DFT results

Hf4InGaC2 (P-6m2)
functional: r2SCAN
average volume per atom: 16.9 Å3/atom

Na2N (Immm)
functional: optB86b-vdW
average volume per atom: 24.4 Å3/atom

ZnAs2 (P41212)
functional: r²SCAN+rVV10
average volume per atom: 23.0 Å3/atom
measured: ZnAs2 (P21/c): volume 23.29 Å³/atom (diffraction)

NaCu3TiSe4 (P-421m)
functional: HSE06
average volume per atom: 22.8 Å3/atom

K2MgSb (P4/nmm)
functional: r2SCAN
average volume per atom: 42.4 Å3/atom

Ba2Ta2O7 (Cmcm)
functional: HSE06
average volume per atom: 14.8 Å3/atom

Sr2AgHg2V3O12 (I41/acd)
functional: r2SCAN
average volume per atom: 14.1 Å3/atom

ThMn2Ge2 (I4/mmm)
functional: r2SCAN
average volume per atom: 18.9 Å3/atom

Sc4Hf3O12 (P-1)
functional: r2SCAN
average volume per atom: 11.6 Å3/atom

GeSiC2 (Pmc21)
functional: r2SCAN
average volume per atom: 11.1 Å3/atom

Zn5GeAs2S4 (P-4m2)
functional: r2SCAN
average volume per atom: 20.6 Å3/atom

Ba2SrMgTe2S3 (P21/m)
functional: r²SCAN+rVV10
average volume per atom: 28.7 Å3/atom

AgZn3 (Pnma)
functional: r2SCAN
average volume per atom: 14.9 Å3/atom

W2Se3S (P-6m2)
functional: HSE06+D3
average volume per atom: 18.4 Å3/atom

Ba2AuP (Fm-3m)
functional: r2SCAN
average volume per atom: 30.6 Å3/atom

OsGaAs (C2/m)
functional: r²SCAN+rVV10
average volume per atom: 15.7 Å3/atom

Sc7TiN8 (Fm-3m)
functional: r2SCAN
average volume per atom: 11.1 Å3/atom

Ga2Te (P42/ncm)
functional: r²SCANh
average volume per atom: 28.4 Å3/atom

Bi3Fe5O12 (R3c)
functional: r²SCAN+U
average volume per atom: 11.9 Å3/atom

SrP3 (C2/m)
functional: r2SCAN
average volume per atom: 22.3 Å3/atom

CaAu2Si2 (I4/mmm)
functional: PBEsol
average volume per atom: 18.5 Å3/atom
measured: volume 18.70 Å³/atom (diffraction)

InSn3 (P-4m2)
functional: r2SCAN
average volume per atom: 35.4 Å3/atom

BaAu2SiSe4 (I222)
functional: r²SCAN+rVV10
average volume per atom: 27.0 Å3/atom

RaGe4O9 (P-6c2)
functional: HSE06
average volume per atom: 14.4 Å3/atom